Hf₃W₃C₅ (hafnium tungsten carbide) (Cm) / r²SCAN / lattice parameter along the a axis 5.475 angstrom / unit-cell parameter b 9.467 angstrom / cell length c 5.495 angstrom / calculated density 14.20 g/cc / mean distance to the closest neighbouring atom 2.124 angstrom / β (conventional cell) 109.6 degrees
LiInSeTe (P3m1) / GGA-PBE / lattice parameter along the a axis 4.116 angstrom / cell length c 6.801 angstrom / calculated density 5.464 g/cc / mean distance to the closest neighbouring atom 2.879 angstrom
GdPrIr2Si2 (P21/c) / PBE+U / lattice parameter along the a axis 10.85 angstrom / unit-cell parameter b 5.819 angstrom / cell length c 7.653 angstrom / β (conventional cell) 90.50 degrees
TiMnSn4 (P6222) / GGA-PBE / lattice parameter along the a axis 5.638 angstrom / cell length c 14.13 angstrom; vs experimental value: a = 5.554, c = 14.033 Å